DFT results

skutterudite SrPt4Ge12 was studied in PBEsol + SOC, where its plasma energy equals 3.2 eV, its root mean square Fermi speed equals 0.40 ×10⁶ m/s, its states of both spins at Fermi level equals 0.47 per eV per atom, its electron phonon coupling lambda equals 0.83, its transport electron phonon coupling equals 0.82 and its phonon energy below which half of the transport coupling lies equals 12 meV. In the lab, SrPt4Ge12 (Im-3) shows an electron–phonon coupling constant of 0.71 (polycrystal, by McMillan's formula, McMillan formula from Tc and calorimetric Debye temperature). Au2 In3 Mg3 Rh1 [#189] was studied in PBEsol + SOC, where its plasma energy (a) equals 5.2 eV and its plasma energy (c) equals 4.1 eV. Within PBEsol + SOC, Heusler Cu2HfAl is found to have a plasma energy of 5.7 eV, a root mean square Fermi speed of 0.76 ×10⁶ m/s, a coupling weighted logarithmic mean phonon energy of 12 meV, a coupling weighted root mean square phonon energy of 16 meV, a lambda times mean square phonon energy of 91 meV² and a phonon energy below which half of lambda lies of 10 meV. Nb15 Ru1 [#221] was studied in r2SCAN, where its plasma energy equals 7.1 eV, its root mean square Fermi speed equals 0.53 ×10⁶ m/s, its coupling weighted logarithmic mean phonon energy equals 15 meV, its coupling weighted root mean square phonon energy equals 18 meV, its lambda times mean square phonon energy equals 330 meV² and its phonon energy below which half of lambda lies equals 18 meV.